DFT results

Within r2SCAN, Ga8P3As5 (P2) is found to have an average volume per atom of 22 Å3/atom.

Within PET-OMat-S (machine-learned potential), TiNiAl2 (Pmn21) (remark: without LO-TO splitting) is found to have a highest Γ-point phonon frequency of 400 cm⁻¹.

Within PET-OMat-S (machine-learned potential), ZnS (P6_3mc) (-2% isotropic strain within the (0001) plane) is found to have an average volume per atom of 20 Å3/atom. As measured, unstrained ZnS (16-layer polytype, P63mc) has a volume of 19.78 Å³/atom (diffraction).

Ni3GeO4 (Cm) (ε_[001] = -1%, uniaxial) was studied in rev-vdW-DF2, where its magnetic moment per atom equals 0.5 μB per atom.